First-principles data

HSE06 predicts that ordered LiTa0.5Nb0.5O3 (R3) has a theoretical bandgap of 4.92 eV.
HSE03 predicts that YInAl6O12 (P1) has a theoretical bandgap of 4.90 eV.
SevenNet-0 (machine-learned potential) predicts that Ca2WTeO8 (I-4) (remark: without LO-TO splitting) has a highest optical phonon frequency at Γ of 832 cm⁻¹.
PET-OMat-S (machine-learned potential) gives Sn2Ge5Pb (R3m) a mean atomic volume of 29.1 Å³/atom.
PBEsol predicts that a freestanding sheet of HfVSe4 (-1% uniaxial strain along the shortest lattice vector) has a density of electronic states g(E) within roughly 0.2 eV on either side of the Fermi level of 0.447 states/eV per atom, a spin polarization ratio near the Fermi energy of 69.10 %, a maximum local spin moment of 1.116 μB, an E_strain of 0.854 meV/atom and a uniaxial stress (tension positive) of -0.689 N/m.
PET-OMAD-S (machine-learned potential) predicts that ordered In0.25Ga0.75P0.75As0.25 (P3m1) has an incompressibility of 69 GPa.
PBE gives ordered TaWGe0.5Si3.5 (Imm2) a ΔEf of -0.32 eV atom⁻¹.
LDA gives zinc tin nitride (R3m) a mean atomic volume of 13.1 Å³/atom.
PBEsol predicts that beta-yttrium pyrosilicate has a CBM effective mass of 0.52 mₑ.
rigid-ion Morse (force field) gives ordered Ba0.5Sr0.5TiO3 (Fm-3m) (+0.75% uniaxial strain parallel to [111]) a mean atomic volume of 12.5 Å³/atom.
PBE gives Cd2ZnS2Se (P3m1) a mean atomic volume of 25.2 Å³/atom.
PBEsol predicts that HfVN2 (R-3m) has a mean atomic volume of 9.9 Å³/atom.
PBEsol gives MgGeSb2 (R3m) (on the lattice of MgSnSb2) a density of electronic states g(E) within roughly 0.2 eV on either side of the Fermi level of 0.396 states/eV per atom and a mean carrier speed at the Fermi energy of 3.449 10⁵ m/s.
MACE-MPA-0 (machine-learned potential) gives Sr3HfTi2O9 (P-3m1) (remark: without LO-TO splitting) a highest optical phonon frequency at Γ of 827 cm⁻¹.
r2SCAN gives ScNiP (F-43m) a modulus of rigidity (Hill average) of 77.70 GPa, an E_VRH of 196.7 GPa, an elastic constant C11 of 240.8 GPa, an elastic constant C12 of 89.71 GPa and an elastic constant C44 of 79.20 GPa.
LDA gives LaSc (P4/mmm) (biaxial ε∥ = -2%, (001) plane) a mean atomic volume of 26.9 Å³/atom.
SevenNet-0 (machine-learned potential) gives La3AlO6 (R-3) a modulus of rigidity (Hill average) of 37.28 GPa, an E_VRH of 101.2 GPa, an elastic constant C11 of 197.8 GPa, an elastic constant C12 of 97.18 GPa, an elastic constant C13 of 93.66 GPa and an elastic constant C33 of 127.7 GPa.
r2SCAN gives SiC2 (P-3m1) (+0.5% biaxial strain in the (0001) plane) a mean atomic volume of 9.2 Å³/atom.
LAK predicts that Mg2Cd2Se3Te (Cm) has a ΔEf of -1.03 eV atom⁻¹.
HSE06@PBE gives ordered Ga0.75Al0.25P (P3m1) a theoretical bandgap of 2.16 eV.
MACE-MPA-0 (machine-learned potential) predicts that SrHfBi2Sb4 (P4/mmm) (pressure: 1 GPa) has a mean atomic volume of 27.6 Å³/atom.
HSE06@PBE gives ordered Mg0.25Zn0.75O (Cm) a theoretical bandgap of 3.12 eV. When Mg0.25Zn0.75O (alloy, P63mc) is measured, the band gap is 3.83 eV (film, optical absorption).
PBE+D3(BJ) gives ordered HTa0.5Nb0.5Se3 (R3) a density of electronic states g(E) within roughly 0.2 eV on either side of the Fermi level of 0.302 states/eV per atom.
rev-vdW-DF2 predicts that CdPbO2 (P4mm) (remark: doubtful) has a lattice parameter c of 3.928 Å.